We ran r2SCAN+D3(BJ) on AuH4WNS4 (space group I-4) (on the lattice of AgH4WNS4) (remark: without LO-TO splitting) and found that its highest Γ-point phonon frequency is 3375 1/cm.
We ran PET-MAD-S 1.6 (machine-learned potential) on Li3Ag2AuAt6 (space group P31m) and found that its mean atomic volume is 37.5 A^3/atom.
We ran mBEEF on Ga<sub>3</sub>SiCN<sub>3</sub> (space group Pm) and found that its formation energy from the elements is -0.57 eV per atom.
We ran DFT-PBEsol on Ti<sub>2</sub>TaGe (titanium tantalum germanide) (space group Fm-3m) and found that its intrinsic resistivity at 300 K is 32.6 μΩ-cm.
In experiments on unstrained Al (Fm-3m), the plasma energy is 14.98 eV, the plasma energy is 15.3 eV (Drude fit to optical data), the plasma energy is 12.5 eV (298 K, intraband Drude strength, optical) and the product of resistivity and mean free path is 7.6 10⁻¹⁶ Ω m² (single crystal, by Fuchs' model, residual resistivity against thickness). We ran DFT-PBEsol on Al (-1.2% uniaxial strain along [111]) and found that its density of states within about 0.2 eV of the Fermi energy is 0.381 states/eV per atom, its ⟨v<sub>F</sub>⟩ is 14.94 10⁵ m/s, its Drude ħω_p (rms average over x, y and z) is 12.45 eV, its ab-plane unscreened plasma frequency is 12.56 eV, its ħω_p,c is 12.24 eV and its ρ × λ (directional average) is 4.961 10⁻¹⁶ Ω m².
When In2Al2N3P (space group C2) is calculated with WC, the mean atomic volume is 15.0 A^3/atom.
When Ga<sub>2</sub>CuIr<sub>2</sub>MnTi<sub>2</sub> (space group P-4m2) is calculated with DFT-r2SCAN, the cell length a is 4.228 angstrom, the unit cell dimension c is 6.095 angstrom, the mass per unit volume is 11.25 g/cm3 and the average nearest-neighbour interatomic distance is 2.589 angstrom.
When ZnCd<sub>3</sub>Te<sub>3</sub>S (space group Pmm2) (+1% uniaxial strain along [001]) is calculated with DFT-HSE06, the theoretical bandgap energy is 1.21 eV.
When Pd<sub>2</sub>InF<sub>8</sub> (palladium indium fluoride) (space group C2/m) (+0.5% uniaxial strain along [010]) is calculated with DFT-HSE06, the theoretical bandgap energy is 0.00 eV.
When Be5Pd (space group F-43m) is calculated with DFT-PBEsol, the density of states within about 0.2 eV of the Fermi energy is 0.141 states/eV per atom, the Drude ħω_p (rms average over x, y and z) is 2.966 eV and the ρ × λ (directional average) is 27.07 10⁻¹⁶ Ω m².
We ran DFT-r2SCAN on Sc2ZnGeO6 (space group R3) (+3.6% shear strain between [11-20] and [1-100]) and found that its theoretical direct gap E<sub>g</sub>,dir is 4.122 eV.
When Sc4InAl2N7 (space group R3m) is calculated with DFT-PBEsol, the elastic tensor component C<sub>13</sub> is 100.7 GPa, the elastic tensor component C<sub>33</sub> is 448.0 GPa, the elastic tensor component C<sub>44</sub> is 121.3 GPa, the isotropic Poisson ratio (VRH) is 0.241, the aggregate compressional wave velocity V<sub>P</sub> is 8.929 km/s and the transverse sound velocity v<sub>t</sub> of the polycrystalline aggregate is 5.217 km/s.
We ran DFT-r2SCAN on SrSnO3 (space group C2/m) (remark: without LO-TO splitting) and found that its highest Γ-point phonon frequency is 705 1/cm.
When MgSc2GeO6 (space group P-3m1) (+1.6% biaxial strain in the (0001) plane, other dimensions held) is calculated with GAM, the strain energy is 4.943 meV atom⁻¹ and the direction-averaged in-plane stress σ<sub>ip</sub> (positive for tension) is 4.164 GPa.
When Rb<sub>3</sub>AgBr<sub>2</sub> (rubidium silver bromide) (space group I4/mmm) is calculated with DFT-HSE06, the theoretical bandgap energy is 2.15 eV.
We ran DFT-r2SCAN on Ir3S8 (space group R-3) and found that its mean atomic volume is 16.7 A^3/atom.
We ran DFT-r2SCAN on MnCo<sub>2</sub>Zn<sub>4</sub> intermetallic (space group R-3m) and found that its density of states within about 0.2 eV of the Fermi energy is 0.409 states/eV per atom, its spin polarization around the Fermi energy is -17.44 % and its largest local spin magnetic moment μ<sub>spin</sub> is 3.583 μB.
When In4GaAs3Sb2 (space group R3m) (+1% biaxial strain in the (11-20) plane) is calculated with SOGGA, the strain energy is 1.606 meV atom⁻¹ and the direction-averaged in-plane stress σ<sub>ip</sub> (positive for tension) is 0.893 GPa.
We ran DFT-PBEsol on Al<sub>5</sub>As<sub>3</sub>Bi<sub>2</sub> (space group R3m) and found that its lowest optical-branch frequency at the BZ center (negative for an imaginary mode) is 27.82 1/cm.
When HfSnO<sub>4</sub> (hafnium tin oxide) (space group C2/c) is calculated with HSE06+BSE, the BSE refractive index at 589 nm is 2.197.
We ran OFR2 on Sn<sub>2</sub>CGe (space group P6<sub>3</sub>mc) (-3.6% biaxial strain in the (10-10) plane) and found that its density of states within about 0.2 eV of the Fermi energy is 0.170 states/eV per atom.
We ran DFT-HSE06 on K<sub>3</sub>CdH<sub>5</sub> (potassium cadmium hydride) (space group I4/mcm) and found that its theoretical direct gap E<sub>g</sub>,dir is 4.635 eV.
When Sn<sub>3</sub>S<sub>2</sub>I<sub>2</sub> (space group C2/m) is calculated with DFT-r2SCAN (remark: doubtful), the conduction-band effective mass is 0.36 m_0.
In the lab, GeO2 (P42/mnm) shows a thermal conductivity of 52.9 W/(m K) (film, 1100 nm, along c, 300 K, time-domain thermoreflectance). We ran PET-OMat-S (machine-learned potential) on beta-cristobalite-type GeO<sub>2</sub> (space group I-42d) (+2% biaxial strain in the (001) plane) and found that its Tr(κ<sub>L</sub>)/3 at 300 K is 15.56 W/m-K, its κ<sub>L</sub> (⊥ c, 300 K) is 17.61 W/m-K, its κ<sub>ph</sub> ∥ c at 300 K is 11.48 W/m-K and its average κ<sub>L</sub> at 300 K (isotopically pure) is 15.90 W/m-K.